First-principles data

According to PBEsol, GaAl₃GeSb₂Te (Cm, monoclinic) has an electron band mass of 0.14 mₑ.
According to TM, Ta₄NbTiC₆ (C2/m, monoclinic) has a formation energy of -0.78 eV per atom.
At the r2SCAN+SOC level, Nb₆CN₂ (P3̄1m, trigonal) shows a formation energy of -0.92 eV per atom.
At the r2SCAN+D3(BJ) level, ZrSe₂ (R3̄m, rhombohedral) shows a volume of 25.8 Å3/atom.
At the r2SCAN+D3(BJ)-ATM level, 3R-WSe₂ shows a formation energy of -0.62 eV per atom. As measured, WSe2 (P63/mmc) has a formation enthalpy of -190 kJ/mol, or -0.64 eV per atom (at 298 K).
According to LDA, GaRuY (P6̄m2, hexagonal) has a density of states N(E) averaged over approximately EF ± 0.2 eV of 0.677 states/eV per atom and a mean Fermi velocity ⟨vF⟩ of 4.741 10⁵ m/s.
According to MACE-MPA-0 (machine-learned potential), Ga₂Fe₂RhCo₃ (Fmmm, orthorhombic) has a Voigt–Reuss–Hill shear modulus of 81.02 GPa, a VRH Young's modulus of 213.7 GPa, a highest Gamma-point phonon wavenumber of the calculated cell of 288.1 cm-1, an excess enthalpy over a mechanical mixture of P4/mmm Co₂FeGa and P4/mmm Rh₂FeGa of 29.36 meV atom⁻¹, a Poisson's ratio (Voigt–Reuss–Hill average) of 0.319 and a polycrystalline P-wave velocity of 5.875 km s⁻¹.
According to r2SCAN+rVV10, CuNiSb (P4/nmm) (on the lattice of RhNiSb) has a density of states N(E) averaged over approximately EF ± 0.2 eV of 0.634 states/eV per atom.
At the r2SCAN level, AgLiO (F4̄3m, cubic) (remark: without LO-TO splitting) shows a highest optical phonon frequency at Γ of 249 cm-1.
At the r2SCAN level, RhLiS₂ (P3̄m1, trigonal) shows a volume of 15.7 Å3/atom.
At the MS1 level, SiSe₂ (Pa3̄, cubic) shows a density of states N(E) averaged over approximately EF ± 0.4 eV of 0.307 states/eV per atom.
At the HSE06 level, GaLaSe₂ (P2₁, monoclinic) ((001) biaxial strain, ε∥ = +3%, ε⊥ = 0) shows a calculated E_gap of 1.14 eV.
According to SevenNet-0 (machine-learned potential), CuBa₄ (Pm3̄m, cubic) has a bulk modulus K of 16 GPa.
At the r2SCAN level, In₂AlBaGe (Imm2, orthorhombic) shows an EPC constant λ of 0.527 and an electron mean free path (EMFP) at 300 K of 6.713 nm.
According to HSE06, AlAu₂Mg (P4/mmm, tetragonal) has a density of states N(E) averaged over approximately EF ± 0.2 eV of 0.229 states/eV per atom, a mean Fermi velocity ⟨vF⟩ of 12.93 10⁵ m/s, a Voigt–Reuss–Hill shear modulus of 32.24 GPa, a VRH Young's modulus of 88.23 GPa, an elastic stiffness c11 of 179.4 GPa and an elastic stiffness c12 of 56.15 GPa.
According to r2SCANh+SOC, GaIn₄P₃Sb₂ (R3m, rhombohedral) (-0.8% (112̄0) biaxial strain) has a volume of 27.7 Å3/atom.